Within BEEF-vdW, a neutral missing W atom in intermetallic WRuNi2 [P4/mmm] (32-atom simulation cell) is found to have a density of states within about 0.4 eV of the Fermi level of 0.898 states/eV per atom.
Within DFT (r2SCAN), the gallium aluminum nitride GaAl2N3 [Cc] is found to have a mean distance from Al to its 4 nearest neighbours of 1.889 Å.
a SrRhO6At(11-20) slab [P312] (5.4 Å slab) was studied in HSE03, where its electron affinity equals 4.07 eV.
N-site C in hafnium zirconium nitride Hf5Zr2N2 [C2/m] (1 of 8 replaced) was studied in r²SCAN+D3(BJ), where its density of states within about 0.4 eV of the Fermi level equals 0.808 states/eV per atom.
Ca2BN2Cl [Pnma] was studied in PET-OMat-S (machine-learned potential), where its volume equals 17.3 Å³ per atom. Measurements on Ca2BN2Cl (Pnma) find a volume of 16.94 Å³/atom (diffraction).
Ti-site vanadium in hafnium titanium boride HfTi2B4 [Immm] (1 of 10 replaced) was studied in PET-OMat-S (machine-learned potential), where its substitution energy equals 0.23 eV.
Within DFT (r2SCAN), a neutral missing As atom (site 3 of 5) in In6As5Sb [C2] (36-atom simulation cell) is found to have a mean outward shift of the defect site's first shell of neighbours of -0.174 Å and a largest shift of a host atom of 0.521 Å.
intermetallic HfCrAl4 [Pmma] was studied in HISS, where its density of states within about 0.4 eV of the Fermi level equals 0.377 states/eV per atom, its spin polarisation near the Fermi level equals -1.29 % and its largest spin moment on one atom equals 3.498 μB.
S-site P in K2WO3S [P-1] (1 of 4 replaced) was studied in HISS (remark: doubtful), where its theoretical widest gap near the Fermi level equals 2.044 eV.
Within DFT (r2SCAN), a neutral missing Cr atom (next to 2 Co and 6 Cr) in intermetallic Cr8Co [I4/mmm] (27-atom supercell, Co-rich conditions) (remark: doubtful: the cells may be in different spin or electronic states, so their differences needn't come from the stated change) is found to have a defect formation energy of 2.77 eV.
the magnesium cadmium zinc telluride Mg2CdZnTe4 [R3m] was studied in hybrid DFT (HSE06), where its lattice constant a equals 4.526 Å and its lattice constant c equals 44.56 Å.
Within DFT-PBEsol, an intermetallic FeCo6Pd(11-20) slab [P3m1] (5.0 Å slab) is found to have a net moment of 1.71 μB per atom.
S-site Se in Ag2CuSbS4 [I-42m] (1 of 16 replaced) was studied in hybrid DFT (HSE06) (remark: doubtful: the average over energy may be far from the value at the Fermi level itself, and can even change the other way), where its density of states within about 0.4 eV of the Fermi level equals 0.020 states/eV per atom.
Within HISS, Pt6Te7I [Cm] (pair in the close arrangement) (remark: doubtful: it includes the strain energy of another functional's geometry) is found to have an interaction energy of the pair (negative for attraction) of -0.258 eV.
Within PET-OMAD-S (machine-learned potential), an intermetallic Be2Zr(11-20) slab [P6/mmm] (9.5 Å slab) is found to have a surface energy of 2.22 J/m².
The (11-20) surface of BaAuGe [P-6m2] (11.1 Å film) was studied in DFT (r2SCAN), where its mean distance to the nearest neighbour equals 2.829 Å, its distance between the film's outermost nuclei equals 9.183 Å and its shortest distance between two atoms equals 2.494 Å.